Computed values

Crystal & Space group & System & Theory & Result & expt. \\
\hline
27R-CSi & R3m & uniaxial strain ε = +1% along [0001] & r2SCAN & energy relative to the unstrained cell 1.804 meV/atom; uniaxial stress, positive in tension 5.561 GPa & - \\
CsLiMgO$_2$ & C2/m & - & HSE06 & volume 15.4 Å³/atom & - \\
AsGa$_4$In$_3$P$_6$ & R3m & at the lattice parameters of In$_3$Al$_4$P$_6$As & LDA & theoretical smallest direct gap 0.424 eV & - \\
La$_2$MgO$_6$Ti & R-3 & - & HSE06 & theoretical band gap 4.97 eV & - \\
NbO & Pm-3m & - & r2SCAN & lattice constant a 4.218 Å; density 7.229 g/cm³; mean distance to the nearest neighbour 2.109 Å; shortest distance from O to its first shell of neighbours 2.109 Å; longest distance from O to its first shell of neighbours 2.109 Å & a = 4.211 Å (cubic), density = 7.3 g/cm³ (X-ray) \\
Cu$_3$Ti & Pmmn & uniaxial strain ε = -1% along [100] & EAM (force field) & volume 13.2 Å³/atom & - \\
C$_2$InPdTi$_4$ & P-6m2 & - & LDA & density of states within about 0.2 eV of the Fermi level 0.675 states/eV per atom & - \\
NaAgYInI6 & R3 & +2% biaxial strain in the (0001) plane, other dimensions held & PBEsol & lowest optical phonon at the zone centre (negative if imaginary) 28.33 cm⁻¹ & - \\
RbNaMg2P2 & P4mm & - & LDA+SOC & volume 23.4 Å³/atom & - \\
MgNiSc & Cmcm & - & HSE06 & density of states within about 0.2 eV of the Fermi level 0.565 states/eV per atom & - \\
AlN & F-43m & -1% uniaxial strain along [111] & MEAM (force field) & volume 10.4 Å³/atom & unstrained AlN (P63mc): volume = 10.43 Å³/atom (diffraction) \\
MgHg2SeTe2 & P3m1 & - & HSE06 & electron effective mass 0.04 m_e & - \\